| Formula | Symmetry | Method | Result | experimental value |
|---|---|---|---|---|
| CsCl-type thallium(I) bromide | - | r2SCAN+D4 | frequency of the highest optical mode at Γ with LO–TO splitting 109 cm⁻¹; ωLO(q → 0) 109 cm⁻¹ | zone-centre LO phonon = 101 cm⁻¹ (infrared reflectivity oscillator fit) |
| CrF2 | P21/c | MS2 | formation energy per atom -2.35 eV per atom | formation enthalpy = -757 kJ/mol (298 K) |
| phenakite-type lithium molybdate | - | revPBE | static dielectric constant 5.8 | static permittivity = 5.5 (ceramic, at microwave frequency) |
| filled skutterudite Fe₄PrP₁₂ | - | r2SCAN+D3 | bulk modulus B0 171 GPa | - |
| InNd₄SbS₉ | P4₃2₁2 | GGA-PBE | formation energy per atom -1.53 eV per atom | - |
| Hf2InC MAX phase | P63/mmc | AM05 | cell volume per atom 17.2 A^3/atom | - |
| pyrite-type ruthenium diselenide | - | r2SCAN-L | cell volume per atom 18.1 A^3/atom | volume = 17.41 Å³/atom (diffraction) |
| wurtzite aluminum nitride | P6₃mc | PBE0 | formation energy per atom -1.52 eV per atom | formation enthalpy = -318.4 kJ/mol (wurtzite, 300 K) |